Computed values

* AgSnF8 [Cc]: r²SCAN max. atomic moment 0.36 μ_B, magnetic polarization J 0.00 T, energy by which FM order is favored over the best competing order -1.9 meV per magnetic atom
* corundum-type Mg4Ta2O9: r²SCAN mass per unit volume 6.20 g/cc, decomposition energy ΔE_d (compound minus competing phases) -24 meV/atom, cohesive energy 6.32 eV/atom
* V2BeB3 [P63/mmc, #194]: r²SCAN mass per unit volume 4.92 g/cc, decomposition energy ΔE_d (compound minus competing phases) 49 meV/atom, cohesive energy 5.94 eV/atom, electronic density of states at the Fermi level N(E_F) 0.31 per eV per atom
* Na3Al3Sb4 [I-43d, #220]: r2SCAN+rVV10 ΔE_f -0.25 eV/atom
* K2Mn3S4 [P2/c, #13]: GGA-PBE ΔE_f -0.94 eV/atom
* Lu2Pd2Pb [P4/mbm, #127]: r²SCAN magnetization M 0.00 Bohr magnetons per atom
* RuBr3 [Pmmn, #59]: HSE calculated VBM–CBM gap 1.10 eV
* CsAsO3 [Cmc21]: r²SCAN mass per unit volume 3.89 g/cc, decomposition energy ΔE_d (compound minus competing phases) 7 meV/atom, cohesive energy 4.08 eV/atom
* BeSiN2 [Cc, #9]: r²SCAN magnetization M 0.00 Bohr magnetons per atom
* Sc2ZrAs2Se2 [P2/c, #13]: r2SCAN+rVV10 mass per unit volume 5.08 g/cc, decomposition energy ΔE_d (compound minus competing phases) 79 meV/atom, cohesive energy 5.28 eV/atom, electronic density of states at the Fermi level N(E_F) 0.06 per eV per atom
* WZ InP: HSE ΔE_f -0.33 eV/atom [lab value: InP (F-43m): formation enthalpy -88.7 kJ/mol (298 K)]
* BaYAgSe3 [Cmcm, #63]: HSE calculated smallest direct gap 2.39 eV
* 2H-SrCoO3: r2SCAN+U ΔE_f -1.93 eV/atom
* Ca2Mn3O8 [C2/m, #12]: r²SCAN ΔE_f -2.52 eV/atom
* ScCo2Si2 [P4/nmm, #129]: r²SCAN ΔE_f -0.65 eV/atom
* CaY2Te4 [C2/m, #12]: a learned potential, Reuss's bound at 300 K, on a structure that the potential relaxed and DFT didn't Reuss-averaged bulk modulus B_R at room temperature (ML potential) 29.1 GPa
* LuNiSi [Pnma]: r²SCAN mass per unit volume 9.11 g/cc, decomposition energy ΔE_d (compound minus competing phases) -36 meV/atom, cohesive energy 5.42 eV/atom, electronic density of states at the Fermi level N(E_F) 0.46 per eV per atom
* Sc2Re3Al [P63/mmc, #194]: r²SCAN magnetization M 0.00 Bohr magnetons per atom
* Sr2AuGaSi2 [Imm2, #44]: GGA-PBE calculated VBM–CBM gap 0.00 eV
* Sr7Ti2O11 [I4/mmm, #139]: r²SCAN mass per unit volume 4.93 g/cc, cohesive energy 5.87 eV/atom
* ThSi [Cmcm, #63]: r²SCAN cell volume per atom 24.4 A^3/atom [lab value: ThSi (Pnma): volume 24.08 Å³/atom (diffraction)]
* BaIn2Te4 [Cccm, #66]: r2SCAN+rVV10 mass per unit volume 5.51 g/cc, decomposition energy ΔE_d (compound minus competing phases) -57 meV/atom, cohesive energy 3.46 eV/atom
* SrCa2WO6 [P21]: HSE calculated VBM–CBM gap 4.68 eV
* Na2CuAs [Cmcm, #63]: r²SCAN magnetization M 0.00 Bohr magnetons per atom
* Rb2Pd7As4 [R-3m, #166]: r²SCAN magnetization M 0.00 Bohr magnetons per atom
* LuCuZnAs2 [P3m1]: r²SCAN magnetization M 0.00 Bohr magnetons per atom
* Ca3Pb [Pm-3m, #221]: r²SCAN cell volume per atom 32.0 A^3/atom
* CsCo3O6 [C2, #5]: r2SCAN+U ΔE_f -1.24 eV/atom
* BAsS4 [I-4]: r²SCAN mass per unit volume 2.87 g/cc, decomposition energy ΔE_d (compound minus competing phases) 98 meV/atom, cohesive energy 3.68 eV/atom
* Ce2Os9B6 [P6/mmm]: GGA-PBE ΔE_f -0.16 eV/atom
* CsBaF3 [R3c, #161]: HSE calculated VBM–CBM gap 7.60 eV
* Ca(OH)Br [P3m1, #156]: rev-vdW-DF2 cell volume per atom 17.3 A^3/atom